DFT results

r2SCANh predicts that As2CuPbS5Tl (P-1) (non-spin-polarized) has a volume per atom of 24.2 A^3/atom.

r²SCAN gives CaGaPd2 (P6_3/mmc) a volume per atom of 19.3 A^3/atom.

r²SCAN predicts that B4Co5Dy2 (Fmmm) has a volume per atom of 11.1 A^3/atom.

PBEsol gives La3SrTe4 (Cmmm) a volume per atom of 33.2 A^3/atom.

r2SCAN+rVV10 predicts that O3PdSr2 (Immm) has a volume per atom of 14.9 A^3/atom. In the lab, O3PdSr2 (Immm) shows a volume of 15.10 Å³/atom (diffraction).

r²SCAN gives La2PSi (Cmcm) a volume per atom of 27.4 A^3/atom.

r2SCAN+rVV10 predicts that Bi4Sb3Te (P-3m1) has a volume per atom of 33.6 A^3/atom.

r²SCAN predicts that CuNi2Zr2 (Immm) has a volume per atom of 15.4 A^3/atom.

r2SCAN+rVV10 predicts that defect chalcopyrite CoGa2S4 has a volume per atom of 20.3 A^3/atom.

r2SCAN+rVV10 predicts that NbTi2Zn (I4/mmm) has a volume per atom of 16.2 A^3/atom.

r2SCAN+U predicts that SrV4O10 (P-1) has a volume per atom of 12.8 A^3/atom.

r²SCAN gives Al2GeS (I-42d) a volume per atom of 21.9 A^3/atom.

r²SCAN predicts that Hf4Os5Al (P4/mmm) has a volume per atom of 16.4 A^3/atom.

r²SCAN predicts that Ba8Ca3Nb5O24 (I4/mmm) has a volume per atom of 14.9 A^3/atom.

r2SCAN+U predicts that ilmenite NiO3Ti has a volume per atom of 10.1 A^3/atom. As measured, it has a volume of 10.08 Å³/atom (diffraction).

r2SCAN+rVV10 predicts that Si2Te3 (P-31m) has a volume per atom of 28.3 A^3/atom.

r²SCAN gives Sc3AsTe2 (R-3m) a volume per atom of 23.7 A^3/atom.

r2SCAN+rVV10 gives SbSc4Te4 (C2/m) a volume per atom of 27.5 A^3/atom.

HSE06 gives AlCdSSb (I2_12_12_1) a volume per atom of 27.4 A^3/atom.

r2SCAN+rVV10 predicts that hexagonal TeZn (P6_3mc) has a volume per atom of 28.2 A^3/atom. When it is measured, the volume is 27.59 Å³/atom (diffraction).

r²SCAN gives CaAg2In (Fm-3m) a volume per atom of 21.4 A^3/atom.

r²SCAN predicts that BCaO18Sc9Zr (P6_3/m) has a volume per atom of 11.9 A^3/atom.

r²SCAN gives Ta2W5 (I4/mmm) a volume per atom of 16.4 A^3/atom.

r²SCAN gives Au3CaIn3 (Pmmn) a volume per atom of 22.9 A^3/atom.